Calculated properties

We ran HSE06 on Lu2 Sr1 Te4 (space group C2/m) and found that its calculated Eg is 1.58 eV. We ran HSE06 on K5 S4 Sc1 (space group I4̄) and found that its calculated Eg is 2.98 eV. We ran HSE06 on Hf3 Lu1 N5 (space group Cm) and found that its calculated Eg is 2.49 eV. When H4 O4 Pb1 (space group Pc) is calculated with HSE06, the calculated Eg is 2.98 eV. When Br3 In1 Tl2 (space group Cmcm) is calculated with r2SCAN+rVV10, the calculated Eg is 2.02 eV. When CsNiCl3-type cesium cadmium bromide is calculated with HSE06, the calculated Eg is 4.14 eV. As measured, it has an optical gap of 4.1 eV (experimental value quoted from earlier work). We ran DD-r2SCANH with spin-orbit coupling on Cu1 Ga1 Se4 Sn1 (space group I4̄) and found that its calculated Eg is 1.32 eV. When Cu1 Ga1 Se4 Sn1 (tetragonal) is measured, the band gap is 1.42 eV. When Ba1 Li1 P1 (space group P6₃/mmc) is calculated with r2SCANh, the calculated Eg is 1.83 eV. We ran r²SCAN on Sb₂O₅ (antimony pentoxide) (space group Fdd2) and found that its calculated Eg is 1.90 eV. As measured, Sb2O5 (phase not stated) has a band gap of 3.0 eV (anodic passive film on the metal). When LiAsTeS (space group P21/m) is calculated with HSE06, the calculated Eg is 0.41 eV. We ran HSE06 on CsC₂N₃ (cesium dicyanamide) (space group P6̄2m) and found that its calculated Eg is 4.10 eV. We ran PBE on Cs4CoO4 (space group P-421c) and found that its calculated Eg is 0.83 eV. When As1 Cs2 Ni1 Sb1 (space group Ama2) is calculated with TASK, the calculated Eg is 0.90 eV. We ran HSE06 on Al1 La3 S7 Zn1 (space group P6₃) and found that its calculated Eg is 3.30 eV. We ran DD-r2SCANH with spin-orbit coupling on CsLuHf2O6 (space group P-3m1) and found that its calculated Eg is 5.06 eV. When F4 Hg1 Lu2 S2 (space group P3̄m1) is calculated with HSE06, the calculated Eg is 2.63 eV.